Benchmark for rosiaite-type SrSb2O6

### Volume
| source | value | notes |
|---|---|---|
| r2SCAN meta-GGA | 14.54 Å³/atom | calculated |
| PET-OMat-S+D3(BJ) (machine-learned potential) | 14.67 Å³/atom | calculated |
| DFT (PBEsol) | 14.56 Å³/atom | calculated |
| DFT-LDA | 14.41 Å³/atom | calculated |
| PET-MAD-S 1.6 (machine-learned potential) | 14.59 Å³/atom | calculated |
| BLYP+D4 | 14.7 Å³/atom | calculated |
| MS2 | 14.62 Å³/atom | calculated |
| RPBE | 15.85 Å³/atom | calculated |
| DFT (PBE) | 15.07 Å³/atom | calculated |
| SevenNet-l3i5 (machine-learned potential) | 15.05 Å³/atom | calculated |
| PET-OMAD-S (machine-learned potential) | 14.56 Å³/atom | calculated |
| r2SCANh | 14.42 Å³/atom | calculated |
| WC | 14.48 Å³/atom | calculated |
| HSE06 hybrid DFT | 14.52 Å³/atom | calculated |
| experiment | 14.35 Å³/atom | 294 K, diffraction |

### Band gap
| source | value | notes |
|---|---|---|
| GW (G0W0@r2SCAN) | 5.68 eV | calculated |
| HSE06 hybrid DFT | 4.83 eV | calculated |
| LAK | 3.75 eV | calculated |
| DFT (PBEsol) | 2.91 eV | calculated |
| RPBE+D3 | 2.94 eV | calculated |
| r2SCAN meta-GGA | 3.73 eV | calculated |
| DFT (PBE) | 2.78 eV | calculated |
| r2SCAN+rVV10 | 3.73 eV | calculated |
| r2SCAN+U | 3.73 eV | calculated |
| GLLB-SC | 5.75 eV | calculated |
| DFT-LDA | 2.85 eV | calculated |
| PBE+D3(BJ) | 2.82 eV | calculated |
| mBJ | 4.79 eV | calculated |
| DD-r2SCANH with spin-orbit coupling | 6.52 eV | calculated |
| experiment | 5.0 eV | powder, optical |

### Lattice constant a
| source | value | notes |
|---|---|---|
| DFT (PBEsol) | 5.304 Å | calculated |
| r2SCAN meta-GGA | 5.292 Å | calculated |
| DFT (PBE) | 5.353 Å | calculated |
| experiment | 5.272 Å | 294 K, diffraction |
| experiment | 5.272 Å | - |

### Lattice constant c
| source | value | notes |
|---|---|---|
| DFT (PBEsol) | 5.378 Å | calculated |
| r2SCAN meta-GGA | 5.401 Å | calculated |
| DFT (PBE) | 5.464 Å | calculated |
| experiment | 5.366 Å | 294 K, diffraction |